HSE predicts that Ag2Al2Se2TeS [P1] has a calculated minimum direct band gap of 2.330 eV.
PBE0 gives Ca2BN2Br [R-3m] (at the lattice parameters of Ca2BN2Cl) a calculated minimum direct band gap of 5.387 eV.
r2SCAN+D4 predicts that CuNCO [Cmcm] has a calculated minimum direct band gap of 2.195 eV.
evGW@r2SCAN predicts that ZnTlAlSe3Te [P1] has a calculated minimum direct band gap of 1.531 eV.
r2SCAN+D3(BJ) gives In4TeSe2S [Cm] (-3% isotropic strain within the (100) plane) a calculated minimum direct band gap of 1.374 eV.
As measured, Mg3CdTe4 (alloy, F-43m) has a band gap of 2.8 eV (film). r²SCAN predicts that Mg3CdTe4 [P-43m] has a calculated minimum direct band gap of 2.407 eV.
GW (G0W0@r2SCAN) predicts that the sodium mercury selenide Na2HgSe2 [I4/mmm] (+0.8% isotropic strain within the (001) plane) has a calculated minimum direct band gap of 3.200 eV.
QSGW gives the yttrium indium gallium nitride YIn2GaN4 [Pm] a calculated minimum direct band gap of 2.205 eV.
HSE predicts that Li2Nb2Se3S [P3m1] (+3% uniaxial strain along [11-20]) has a calculated minimum direct band gap of 1.352 eV, a strain energy per atom of 7.243 meV per atom and a uniaxial stress σ (positive in tension) of 4.364 GPa.
vdW-DF-cx gives the sodium gallium hydride NaGaH4 [F-43m] a calculated minimum direct band gap of 4.716 eV.
WC predicts that MgSnSe2 [P-3m1] (on the lattice of MgGeSe2) (remark: doubtful: the gap is so narrow that the bands may be crossed or inverted) has a calculated minimum direct band gap of 0.133 eV.
r²SCAN predicts that SiGe3 [R-3m] has a calculated minimum direct band gap of 0.774 eV.
HSE gives the mercury indium lead chloride HgIn2PbCl4 [C2/m] a calculated minimum direct band gap of 2.768 eV and a harmonic mean of the directional hole effective masses of 0.741 mₑ.
r2SCANh predicts that the gallium aluminum nitride GaAl4N5 [Imm2] (uniaxial strain ∥ [100]: +1%) has a calculated minimum direct band gap of 4.493 eV.
MN15 gives HfGeO4 [I4_1/a] (uniaxial strain ∥ [100]: +2.4%) a calculated minimum direct band gap of 8.248 eV.
HSE gives Pb3Sn3S2Se4 [P-3m1] a calculated minimum direct band gap of 0.177 eV.
HSE gives Rb2GeSeTe [P2_1/m] a calculated minimum direct band gap of 1.744 eV.
evGW0@PBEsol predicts that C2H3AgClN [P2_1/m] has a calculated minimum direct band gap of 5.898 eV.
HSE predicts that Li2SiSe3 [Cc] has a calculated minimum direct band gap of 3.578 eV.
r²SCAN gives KGeAs [P6_3mc] (at the lattice parameters of KGeP) a calculated minimum direct band gap of 1.310 eV.
DD-r2SCANH+SOC predicts that Cs2ThBr2I4 [C2/m] has a calculated minimum direct band gap of 5.337 eV.
MGGAC predicts that the zinc gallium aluminum oxide Zn2Ga3AlO8 [R-3m] ((0001) biaxial strain, ε∥ = +3%, ε⊥ = 0) has a calculated minimum direct band gap of 3.377 eV.
GGA-PBEsol gives GaAlB2N4 [R3m] (-1% biaxial strain in the (0001) plane) a calculated minimum direct band gap of 3.433 eV.
r²SCAN gives Mg2W3O8 [P63mc] (remark: doubtful: the cells may differ in a second way, such as a distortion that only some of them made, so their differences needn't come from the stated change) a calculated minimum direct band gap of 1.275 eV.
GGA-PBEsol gives La2NbAsO8 [I-4m2] (-1% isotropic strain within the (100) plane) a calculated minimum direct band gap of 4.377 eV.
Measurements on unstrained CuAlSe2 (I-42d) find a band gap of 2.67 eV (295 K). HSE predicts that chalcopyrite CuAlSe2 [I-42d] (-1% biaxial strain in the (100) plane) has a calculated minimum direct band gap of 2.318 eV.
In the lab, CdSe0.6Te0.4 (hexagonal, P63mc) shows a band gap of 1.55 eV (film, optical absorption). HSE predicts that Cd5Se3Te2 [R3m] (uniaxial strain ∥ [0001]: +0.75%) has a calculated minimum direct band gap of 0.952 eV, a strain energy per atom of 0.319 meV per atom and a uniaxial stress σ (positive in tension) of 0.437 GPa.
HSE gives the scandium indium calcium selenide ScInCaSe3 [Cmcm] a calculated minimum direct band gap of 1.898 eV.
HSE gives Li2Cu2SeTe [P-6m2] a calculated minimum direct band gap of 0.886 eV.
r²SCAN gives Mg2SnPbS2Se2 [Cm] (uniaxial strain ∥ [001]: -1%) a calculated minimum direct band gap of 1.705 eV.
HSE predicts that the potassium lead titanium telluride K2PbTiTe4 [P2/m] has a calculated minimum direct band gap of 0.436 eV and a harmonic mean of the directional hole effective masses of 0.244 mₑ.
LAK gives CsInBr2 [R-3m] a calculated minimum direct band gap of 3.215 eV.